[GGA-PBEsol] ZnTa2O6 (space group Imm2): formation enthalpy = -2.6 eV per atom
[MACE-MPA-0 (machine-learned potential)] W5Fe (space group P4/mmm): arithmetic mean of the Voigt and Reuss shear moduli = 117.7 GPa, aggregate Young's modulus Y (VRH) = 314.8 GPa, elastic constant C11 = 495.9 GPa, elastic constant C12 = 260.9 GPa, elastic constant C13 = 234.4 GPa, elastic constant C33 = 462.0 GPa
[GGA-PBEsol] LuTiGe (space group P4/nmm): volume = 19 Å3/atom
[r²SCAN] Ga7P3As3Sb (space group R3m): cell parameter a = 3.987 Å, unit-cell edge length c = 68.52 Å, mass per unit volume = 4.897 g/cc, average nearest-neighbor distance = 2.412 Å
[r²SCAN] BaZnTe2O7 (space group Ama2), at 2.5 GPa: cell parameter a = 5.539 Å, b-axis lattice constant = 15.10 Å, unit-cell edge length c = 7.279 Å, mass per unit volume = 6.217 g/cc, average nearest-neighbor distance = 1.985 Å, d_min(Ba–first shell) = 2.767 Å; vs observed: BaZnTe2O7 (Ama2): a = 5.55, b = 15.316, c = 7.31 Å (296 K, diffraction, on the paper's own axes)
[r²SCAN] ZrCoZn (space group Cmcm) (remark: without LO-TO splitting): top zone-centre optical mode = 253 1/cm
[GGA-PBEsol] Li5CuO4 (space group C2/m): conduction-band effective mass = 1.14 mₑ
[r²SCAN] TiSiO4 (space group I-4m2) (remark: doubtful): directional harmonic mean hole mass ⟨1/m_h*⟩⁻¹ = 3.558 mₑ
[PET-OMAD-S (machine-learned potential)] SnS2 (space group I-42d): isotropic average of the lattice thermal conductivity tensor at 300 K = 1.570 W m-1 K-1, in-plane (⊥ c) lattice thermal conductivity at 300 K = 1.238 W m-1 K-1, phonon thermal conductivity along the c-axis at 300 K = 2.233 W m-1 K-1, orientation-averaged phonon thermal conductivity at 300 K for isotopically pure material = 1.590 W m-1 K-1; vs observed: SnS2 (P-3m1): thermal conductivity 3.45 W/(m K) (nanostructure, 16 nm, in the basal plane, 295 K, microfabricated thermoelectric measurement platform)
[DFT-LDA] SrMgPd6 (space group P4/mmm): formation enthalpy = -0.4 eV per atom
[r²SCAN] MgLuNi2P2 (space group P-3m1): density of electronic states g(E) within roughly 0.2 eV on either side of the Fermi level = 0.358 states/eV per atom, direction-averaged Drude plasma frequency = 4.218 eV, unscreened plasma energy in the basal plane = 5.078 eV, ω_p ∥ c = 1.347 eV, mean ρ_0 × λ over crystal directions = 18.15 10⁻¹⁶ Ω m², ρλ perpendicular to the c-axis = 12.94 10⁻¹⁶ Ω m²
[r²SCAN+SOC] CsKAgAs (space group Ama2): conduction-band effective mass = 0.29 mₑ
[r²SCAN] SrInBi (space group P3m1) (remark: without LO-TO splitting): top zone-centre optical mode = 124 1/cm
[HSE] TiTa2V3N6 (space group P3m1), on the lattice of TiTa2Nb3N6: density of electronic states g(E) within roughly 0.4 eV on either side of the Fermi level = 0.092 states/eV per atom, spin polarisation in the vicinity of the Fermi level = -17.12 %, max. atomic spin moment m_s = 0.657 Bohr magnetons
[HSE] NbCd2 (space group P6/mmm) (remark: without LO-TO splitting): top zone-centre optical mode = 191 1/cm
[GGA-PBEsol] BaCa2PBi (space group P4mm): lowest Γ-point phonon frequency excluding acoustic modes (imaginary reported as negative) = 55.10 1/cm
[GGA-PBEsol] YWN3 (space group Pmc2_1) (remark: without LO-TO splitting): top zone-centre optical mode = 925 1/cm
[PET-MAD-S 1.6 (machine-learned potential)] Ta3In (space group P4/mmm), -2.4% (100) biaxial strain: E(ε) − E(0) = 12.21 meV/atom, average in-plane stress (σ_xx + σ_yy)/2 (tensile > 0) = -4.541 GPa
[optB88-vdW] BaLaPd2Ga2 (space group P-3m1): formation enthalpy = -0.8 eV per atom
[r²SCAN] Mo5Cu (space group P4/mmm): volume = 15 Å3/atom
[GGA-PBEsol] HgMn3STe3 (space group Amm2) (remark: not the ground state): lowest Γ-point phonon frequency excluding acoustic modes (imaginary reported as negative) = 22.86 1/cm
[PET-OMat-S (machine-learned potential)] TiCo4Al3 (space group I4/mmm) (remark: without LO-TO splitting): top zone-centre optical mode = 376 1/cm
[PBE0-1/3] orthorhombic SnS (space group Pnma), at 3 GPa: computed E_g^dir = 2.298 eV; vs observed: SnS (orthorhombic, Pnma) at ambient pressure: smallest direct gap 1.3 eV (bulk)
[r²SCAN+rVV10] 1T-TiS2, ε_[11-20] = -2%, uniaxial: volume = 19 Å3/atom; vs observed: unstrained TiS2 (P-3m1): volume 18.96 Å³/atom (diffraction)